DFT results

monoclinic HgAg2GeSSe3 (Cm) was studied in r2SCAN, where its volume equals 25.6 Å³/atom.
Within LDA, rutile GeO2 (+0.8% uniaxial strain along [001]) is found to have a volume of 9.4 Å³/atom. In the lab, unstrained GeO2 (P42/mnm) shows a volume of 9.23 Å³/atom (diffraction).
Within HSEsol, monoclinic NiLa (P21/m) is found to have a volume of 22.0 Å³/atom.
trigonal Cu8Ru3Ni (P-3m1) was studied in PBEsol, where its volume equals 11.9 Å³/atom.
Within r2SCAN+rVV10, SrCa3Rh (Pm-3m) is found to have a volume of 36.0 Å³/atom.
Within r2SCAN+D3(BJ), Ge3N4 (P31c) (-1.2% uniaxial strain along [11-20]) is found to have a volume of 12.2 Å³/atom.
Within r2SCAN, tetragonal IrSc2Mg (P4/mmm) is found to have a volume of 20.4 Å³/atom.
Within HSEsol, orthorhombic CuNiLaCa (Amm2) (-4.5% uniaxial strain along [001]) is found to have a volume of 22.4 Å³/atom.
Within PBEsol, orthorhombic ordered Mg0.5Cd0.5Te (Pmn21) is found to have a volume of 33.8 Å³/atom.
tetragonal Ag4Mg2Sr5Ba (I4/mmm) was studied in r2SCAN, where its volume equals 32.7 Å³/atom.
orthorhombic SnTe (Cmcm) was studied in SCAN+rVV10, where its volume equals 37.3 Å³/atom. Experiment gives SnTe (Fm-3m) a volume of 31.55 Å³/atom (diffraction).
Within r2SCAN+D3(BJ)-ATM, trigonal Ga4SrBaO8 (P-31m) is found to have a volume of 14.5 Å³/atom.